LDA predicts that a (110)-oriented monoclinic AlTaO4 surface [C2/m] (10.9 Å thin film) has an electron affinity (EA) of 3.69 eV.
MACE-MPA-0+D3(BJ) (machine-learned potential) predicts that the neutral lithium interstitial (Li_{i}) in rhombohedral ordered W0.5Mo0.5S2 [R3m] (supercell size: 24 atoms, reference: pure elements) has a defect formation enthalpy ΔHf of -1.61 eV.
PBEsol gives the (110) surface of B2 CoAl [Pm-3m] (6.0 Å film) an average nearest-neighbour interatomic distance of 2.421 Å, a geometric slab thickness excluding atomic radii of 4.172 Å and a minimum distance between any two atoms of 2.388 Å.
r²SCAN predicts that antimony at the silicon position (Sb_{Si}) (site 1 of 2) in 4H-SiC (substituted fraction x = 1/16) has a substitutional energy of 5.19 eV.
LDA gives an isolated sheet of monoclinic HfSSe [Cm] (layer number N = 1) (remark: doubtful) an ionisation energy of 6.04 eV.
r²SCAN predicts that the (100) surface of CoPd [Pmmn] (5.3 Å film) (remark: doubtful: it includes the strain energy of another functional's geometry) has a surface energy of 1.80 J/m².
PBE+D3(BJ) gives the (001) surface of carobbiite (KF) (13.6 Å thin film) an electron affinity (EA) of 0.80 eV.
PBE0 predicts that Zn substituting for Mg in MgSiN2 [R-3m] (1 in 7) has a calculated largest energy gap near the Fermi level of 6.198 eV and a calculated HOMO-LUMO energy gap ΔEHL of 6.198 eV. In the lab, undoped MgSiN2 (wurtzite-type superstructure, orthorhombic, Pna21) shows a band gap of 5.6 eV (powder, X-ray absorption and emission spectroscopy).
LAK gives mercury at the indium position (Hg_{In}) (site 2 of 2) in gamma-InSe (substituted fraction x = 1/14) a calculated largest energy gap near the Fermi level of 0.903 eV and a calculated HOMO-LUMO energy gap ΔEHL of 0.000 eV. In experiments on undoped InSe (γ, R3m), the band gap is 1.25 eV (single crystal, 298 K, PL peak energy, exfoliated multilayer flake about 20 nm thick, photoluminescence).
MACE-MPA-0 (machine-learned potential) predicts that rhombohedral ordered Al0.5In0.5GaO3 [R3] has a ΔEf of -2.19 eV atom⁻¹.
WC predicts that a (110)-oriented chalcopyrite MgSiAs2 surface [I-42d] (6.3 Å thin film) has an electron affinity (EA) of 4.60 eV.
PBEsol gives cubic ordered Cs0.75Rb0.25Cl [Im-3m] an electron effective mass m* of 0.38 m₀.